With PBE+D3(BJ), we obtain for hexagonal CuGaSeTe (P-6m2, #187) (remark: without LO-TO splitting) a highest optical phonon frequency at Γ of 276 cm^-1.
Calculations on TaSSe (P63mc) with PBE+D3(BJ) yield a density of 8.013 g/cm³, a ⟨d_NN⟩ of 2.510 angstrom, a cell parameter a of 3.362 angstrom, a length of lattice vector c of 12.36 angstrom and an average Ta-site bond length (6 nearest neighbors) of 2.532 angstrom.
Calculations on Be4TeSe3 (P-43m) with DFT-PBE yield a cell volume per atom of 19 Å3/atom.
Calculations on Cs2SiF6 (Fm-3m) (+2% uniaxial strain along [111]) with DFT-PBEsol yield a cell volume per atom of 19 Å3/atom. As measured, unstrained Cs2SiF6 (Fm-3m) has a volume of 19.52 Å³/atom (diffraction).
With PBE+D3(BJ), we obtain for tetragonal magnesium selenide (MgSe2) (I4/mmm, #139) a density of 4.830 g/cm³, a ⟨d_NN⟩ of 2.639 angstrom, a cell parameter a of 3.617 angstrom, a length of lattice vector c of 9.578 angstrom and an average Mg-site bond length (8 nearest neighbors) of 2.854 angstrom.
With DFT-PBE, we obtain for Sr2CuSbO6 (Fm-3m) (remark: doubtful: it includes the strain energy of another functional's geometry) an E_f of -1.7 eV atom⁻¹.
Calculations on orthorhombic BiCl2CuS (Cmcm, #63) (uniaxial [010] strain of -2%) with DFT-PBE (remark: without LO-TO splitting) yield a highest optical phonon frequency at Γ of 310 cm^-1.
Calculations on rhombohedral Al2AsP (R3m, #160) with DFT-PBEsol yield a min. optical phonon freq. at Γ (imag. as negative) of 85.19 cm^-1 and a relative permittivity ε_r (electronic contribution, averaged over directions) of 8.897.
With DFT-PBEsol, we obtain for tetragonal palladium nickel silicide (PdNiSi2) (P4mm, #99) (at a pressure of 4.5 GPa) (remark: without LO-TO splitting) a highest optical phonon frequency at Γ of 405 cm^-1.
With DFT-PBE, we obtain for ruthenium metal a DOS near E_F (about ±0.2 eV) of 0.800 states/eV per atom and a mean carrier speed at the Fermi energy of 6.586 10⁵ m/s.
With PET-OMat-S (machine-learned potential), we obtain for orthorhombic magnesium zinc oxide (MgZn2O3) (Cmc2_1, #36) a cell volume per atom of 12 Å3/atom.
Calculations on hexagonal GeSi (P6_3/mmc, #194) with DFT-r2SCAN yield a DOS near E_F (about ±0.2 eV) of 0.341 states/eV per atom, a mean carrier speed at the Fermi energy of 11.61 10⁵ m/s, a G_VRH of 33.71 GPa, an isotropic Young's modulus in the Voigt–Reuss–Hill (VRH) scheme of 88.92 GPa, a relative energy vs. the P-3m1 polymorph of 437.5 meV atom⁻¹ and a ν (Hill average) of 0.319.